Computed values

formula & space group & system & method & remark & result & measured \\
\hline
SbBr3 & C2/m & Te substituting for Br (site 2 of 2), 1 in 24 & PBEsol+D3 & - & computed widest gap in the density of states around EF 1.884 eV; computed E_LUMO − E_HOMO 0.140 eV & - \\
tetragonal ordered In0.5Ga0.5N & P-4m2, #115 & -2% biaxial strain in the (001) plane & mBJ & - & computed widest gap in the density of states around EF 1.281 eV; computed E_LUMO − E_HOMO 1.281 eV & In0.5Ga0.5N (alloy, wurtzite, P63mc): band gap 1.75 eV (film, 295 K, optical absorption) \\
cubic CaO3Ti & Pm-3m, #221 & neutral titanium-on-calcium antisite, 40-site supercell & PBE0+D3(BJ) & doubtful & computed widest gap in the density of states around EF 2.099 eV; total magnetization of the cell 2 μB & undoped CaO3Ti (Pnma): band gap 3.6 eV (approximate) \\
monoclinic ordered Ga0.25Al0.75N & Pm, #6 & - & HSE06@PBE & - & computed widest gap in the density of states around EF 4.907 eV; computed E_LUMO − E_HOMO 4.907 eV & Ga0.25Al0.75N (alloy, wurtzite, P63mc): band gap 5.25 eV (film, 300 K, deep-UV photoluminescence) \\
trigonal PtS4Sn & P-3m1, #164 & +2% biaxial strain in the (0001) plane & r²SCAN+D3(BJ)-ATM+SOC & - & computed widest gap in the density of states around EF 0.907 eV; computed E_LUMO − E_HOMO 0.907 eV & - \\
zinc-blende Si0.5Ge0.5 & F-43m, #216 & substitutional phosphorus impurity at the silicon site, 1 out of 16 & GFN1-xTB (tight binding) & - & computed widest gap in the density of states around EF 0.449 eV; computed E_LUMO − E_HOMO 0.000 eV & Si0.5Ge0.5 (alloy, amorphous): optical gap 1.45 eV (film, hydrogenated a-Si,Ge:H, about 50 at.% Ge, glow discharge, Tauc plot) \\
tetragonal Ba2HfO4 & I4/mmm, #139 & - & HSE06@PBE & - & computed widest gap in the density of states around EF 5.005 eV; computed E_LUMO − E_HOMO 5.005 eV & - \\
hexagonal CdS & - & - & HSE06@PBE & - & computed widest gap in the density of states around EF 2.229 eV; computed E_LUMO − E_HOMO 2.229 eV & band gap 2.42 eV (hexagonal) \\
rhombohedral AlGaO6Zn3 & R3m, #160 & - & HSE06@PBE & - & computed widest gap in the density of states around EF 2.935 eV; computed E_LUMO − E_HOMO 2.935 eV & - \\
LiCrSi2O6 & C2/c & - & r²SCAN+rVV10 & - & computed widest gap in the density of states around EF 3.006 eV; computed E_LUMO − E_HOMO 3.006 eV & - \\
trigonal CdMgO6Zn4 & P3m1, #156 & neutral oxygen vacancy (site 1 of 6), 36-site supercell & HSE06@PBE & - & computed widest gap in the density of states around EF 2.167 eV; computed E_LUMO − E_HOMO 2.167 eV & - \\
trigonal F6Rb2Sn & P-3, #147 & neutral fluorine vacancy, 27-site supercell & HSE06@PBE & - & computed widest gap in the density of states around EF 4.097 eV; computed E_LUMO − E_HOMO 1.767 eV; total magnetization of the cell 1 μB; max. atomic spin moment ms 0.259 μB & - \\
monoclinic ordered Mg0.2Zn0.8O & C2/m, #12 & substitutional tin impurity at the zinc site (site 1 of 2), 1 out of 12 & PBE & - & computed widest gap in the density of states around EF 1.087 eV; computed E_LUMO − E_HOMO 1.087 eV & Mg0.2Zn0.8O (alloy, wurtzite, P63mc): optical gap 3.75 eV (film, 300 K, nominal composition, Mg fraction 0.1725 by EDX, Tauc plot of absorption) \\
triclinic Al5As4GaSb2 & P1, #1 & - & LDA & - & computed widest gap in the density of states around EF 0.691 eV; computed E_LUMO − E_HOMO 0.691 eV & - \\
tetragonal Bi2ClLuO4 & P4/mmm, #123 & substitutional titanium impurity at the bismuth site, 25% Ti-doped & r²SCANh & doubtful & computed widest gap in the density of states around EF 1.613 eV & - \\
orthorhombic Mg2O3Zn & Immm, #71 & - & WC & - & computed widest gap in the density of states around EF 2.710 eV; computed E_LUMO − E_HOMO 2.710 eV & - \\